First-principles data

When Cl1 N1 Sn1 in P3m1, trigonal (-2% uniaxial strain along [1-100]) is calculated with GLLB-SC, the calculated smallest direct gap is 2.300 eV. When Au1 Ga1 Ge1 Se4 in I-4, tetragonal is calculated with GGA-PBE, the calculated smallest direct gap is 0.560 eV. We ran r²SCAN on ordered RuGe0.25Si0.75 in R3, rhombohedral (+1.5% biaxial strain in the (0001) plane) and found that its calculated smallest direct gap is 0.330 eV. We ran LDA on MgPbSSe in R3m (-2.4% biaxial strain in the (11-20) plane, other dimensions held) and found that its calculated smallest direct gap is 1.035 eV. When the cesium rubidium nickel fluoride CsRbNiF6 in F-43m, cubic is calculated with GGA-PBE, the calculated smallest direct gap is 1.806 eV. When the lead zinc mercury telluride PbZnHgTe3 in Imm2, orthorhombic is calculated with PBEsol+D3, the calculated smallest direct gap is 0.859 eV. When wurtzite GaN is calculated with LDA, the calculated smallest direct gap is 1.948 eV. When it is measured, the band gap is 3.5 eV (wurtzite). When C2 Ge1 Mg1 N4 in C2/m, monoclinic is calculated with HSE06@PBE, the calculated smallest direct gap is 2.248 eV.